First-principles data

DFT-PBEsol gives hexagonal LiO (P63/mmc) a length of lattice vector a of 3.125 angstrom, a c-axis lattice parameter of 7.559 angstrom, a crystallographic density D_x of 2.383 g/cm3, an average nearest-neighbor distance of 1.787 angstrom and a mean nearest-neighbour (NN) distance of lithium for a coordination number of 6 of 2.043 angstrom. In experiments on it, a = 3.164, c = 7.724 Å (diffraction) and the density is 2.3 g/cm³.

DFT-PBEsol gives the (100) face of LaCuIn3 (No. 107) (d_slab = 9.0 Å) an electron work function of 4.03 eV.